DFT results

BaMgBiF (space group P4/nmm), +1% biaxial strain in the (001) plane; PBEsol (remark: doubtful); average ε∞: 8.408; mean long-wavelength refractive index: 2.900
ordered Ti3Al0.5Ga0.5C (space group Fm-3m, no. 225); LDA; near-Fermi-level density of states (DOS, window half-width ≈ 0.4 eV): 0.630 states/eV per atom; Hill-averaged shear modulus GH: 110.1 GPa; modulus of elasticity (Hill average): 273.2 GPa; ω_max(Γ) of the simulation cell: 731.8 cm-1; mixing enthalpy with respect to Pm-3m Ti3AlC and Pm-3m Ti3GaC: 0.584 meV per atom; ν_VRH: 0.240
Ti2IrSi5 (space group C222); PBEsol; Debye characteristic temperature from elastic data: 491.8 K
Ag2Cu3Ni (space group P-3m1, no. 164), +2% [0001] uniaxial strain, lateral dimensions fixed; PET-OMAD-S (machine-learned potential) (remark: without LO-TO splitting); top zone-centre optical mode: 256 cm-1
NbZnF6 (space group P312, no. 149), (0001) in-plane biaxial strain of +1.6%; PBEsol; near-Fermi-level density of states (DOS, window half-width ≈ 0.2 eV): 1.592 states/eV per atom; energy difference ΔE with respect to the unstrained lattice: 1.531 meV per atom; average of the two in-plane principal stresses (tension taken as positive): 0.966 GPa
ordered Ge0.25Si0.75 (space group R-3, no. 148), +1% [0001] uniaxial strain; GFN1-xTB (tight binding); near-Fermi-level density of states (DOS, window half-width ≈ 0.2 eV): 0.138 states/eV per atom; energy difference ΔE with respect to the unstrained lattice: 0.728 meV per atom; σ (uniaxial, tension positive): 1.148 GPa
BiTl2YSeS3 (space group Pm, no. 6); M11; computed Eg (direct): 6.150 eV
HgZnCuBS4 (space group I-4, no. 82); LDA (remark: doubtful: the cell and its end members may not have kept one structure); mixing enthalpy with respect to I-4 CuHg2BS4 and I-4 CuZn2BS4: -11.96 meV per atom
Ti3TaGe2 (space group P-3m1); PBEsol; in-plane ρλ product: 26.02 10⁻¹⁶ Ω m²; ρλ along the c-axis: 9.858 10⁻¹⁶ Ω m²; ν_VRH: 0.307; longitudinal sound velocity vl (polycrystalline): 5.451 km s⁻¹; polycrystalline shear wave velocity: 2.877 km s⁻¹; Debye characteristic temperature from elastic data: 384.2 K
GaIn4NAs4 (space group I-4, no. 82); r2SCANh; computed Eg (direct): 0.512 eV
dimanganese nitride (Mn2N) (space group P6_3/mmc, no. 194); HSE06; C33: 743.5 GPa; C44: 201.9 GPa; ν_VRH: 0.222; longitudinal sound velocity vl (polycrystalline): 8.662 km s⁻¹; polycrystalline shear wave velocity: 5.176 km s⁻¹; Debye characteristic temperature from elastic data: 836.5 K
SrPdSb (space group P63/mmc); r2SCAN; near-Fermi-level density of states (DOS, window half-width ≈ 0.2 eV): 0.739 states/eV per atom; free-carrier plasma energy averaged over all directions: 4.502 eV; ħω_p,ab: 5.431 eV; intraband plasma frequency ωp (E ∥ c): 1.342 eV; orientationally averaged ρλ figure of merit: 16.91 10⁻¹⁶ Ω m²; in-plane ρλ product: 12.53 10⁻¹⁶ Ω m²
InB3N4 (space group Cm, no. 8), (001) in-plane biaxial strain of -1%; evGW@r2SCAN; computed Eg (direct): 1.715 eV
AlZn2AgTe4 (space group I-42m, no. 121), external pressure of 1.5 GPa; LDA; V/N: 27.6 A^3/atom
CV2 (space group P-3m1, no. 164), shear strain of +5.4% between the [0001] and [1-100] directions; MS0; near-Fermi-level density of states (DOS, window half-width ≈ 0.2 eV): 0.441 states/eV per atom; Fermi velocity averaged over the Fermi surface: 2.923 10⁵ m/s; energy difference ΔE with respect to the unstrained lattice: 4.948 meV per atom; shearing stress (τ): 0.593 GPa
Ir2In2B (space group Immm); WC; near-Fermi-level density of states (DOS, window half-width ≈ 0.2 eV): 0.319 states/eV per atom
Al2InNAs2 (space group P3m1, no. 156), (0001) in-plane biaxial strain of +1.5%; LDA; energy difference ΔE with respect to the unstrained lattice: 4.803 meV per atom; average of the two in-plane principal stresses (tension taken as positive): 2.532 GPa
Ge3PO4F3 (space group P1); r2SCAN; formation enthalpy: -2.00 eV per atom
MoPt2-type Pt2V (space group Immm, no. 71), (001) in-plane biaxial strain of +1%; HSE06; lowest optical-branch frequency at the BZ center (negative for an imaginary mode): 107.2 cm-1
Al3Ta2 (space group P4/m, no. 83); PBEsol; ρ(300 K): 26.0 micro-ohm cm
CaAuInGa (space group C2/m), at 1.5 GPa; PBEsol; near-Fermi-level density of states (DOS, window half-width ≈ 0.2 eV): 0.311 states/eV per atom
ZnSr2Te2F2 (space group P-4m2, no. 115); TM (remark: doubtful); hole effective mass mh* harmonically averaged over directions: 0.603 m₀
BiCa4Te2Br (space group I4/mmm, no. 139), external pressure of 1.5 GPa; HSE06; relative volume variation: -4.000 %
PdNa2C2 (space group P-3m1, no. 164), -3.6% [0001] uniaxial strain, lateral dimensions fixed; LDA; computed energy gap: 0.43 eV [experimental value: unstrained PdNa2C2 (P-3m1): smallest direct gap 2.09 eV (powder, diffuse reflectance)]